Crystal, Space group, System, Theory, Result, observed
cubic perovskite caesium calcium fluoride, No. 221, -, PW91, bulk elastic modulus 51 GPa, bulk modulus 50.9 GPa (from measured elastic constants)
orthorhombic cobalt monophosphide(100) surface, -, 5.0 Å film, vdW-DF2, calculated band gap 0.0 eV, -
cuprite-type Ag2O, Pn-3m, "(111) surface, 10.7 Å film", HSE06@PBE, electron affinity χ 4.5 eV, -
β-trisilicon tetranitride(0001) surface, No. 176, 7.3 Å film, GGA-PBE, IP 5.8 eV, -
ordered Hf₀.₅Zr₀.₅O₂, No. 59, -, CHGNet 0.3.0+D3(BJ) (machine-learned potential), average volume per atom 11 Å³ per atom, -
Hf2 N3 Ti1(001) surface, No. 71, 14.2 Å film, GGA-PBE, mean nearest-neighbour (NN) spacing 2.170 angstrom; film thickness measured between the outermost atomic centers 12.50 angstrom; minimum interatomic distance 2.046 angstrom, -
Ti4In2CN, P-3m1, "neutral In vacancy, 32-atom cell, from the pure elements", GGA-PBEsol, formation energy 2.5 eV, -
ordered Mg₀.₅Zn₀.₅Te(112̄0) surface, No. 156, 8.8 Å film, WC, electron affinity χ 3.4 eV, -